DFT results

Task: estimate the r2SCAN+rVV10+SOC result for hexagonal TaNiSi [P-62m, #189].
Answer: volume 13.2 Å³/atom

Task: estimate the rSCAN result for tetragonal Tl2AsF5 [I4mm, #107].
Answer: volume 19.0 Å³/atom

Task: estimate the r2SCAN result for ScYAl2N4 [P2/m].
Answer: volume 10.6 Å³/atom

Task: estimate the r2SCAN result for Cd5S4Te [R3m].
Answer: volume 27.2 Å³/atom

Q: What does r2SCAN give for CaLaIn4 [Imm2]?
A: The volume is 27.9 Å³/atom.

Task: estimate the AM05 result for hexagonal Zr6CoSe2 [P-62m, #189].
Answer: volume 18.7 Å³/atom

Task: estimate the PBEsol result for triclinic InBiSbTe [P-1, #2].
Answer: volume 30.6 Å³/atom

Experimentally, unstrained ZnO (P63mc) has a volume of 11.80 Å³/atom (diffraction).
Task: estimate the LDA result for B3 ZnO (uniaxial [001] strain of -2.4%).
Answer: volume 11.3 Å³/atom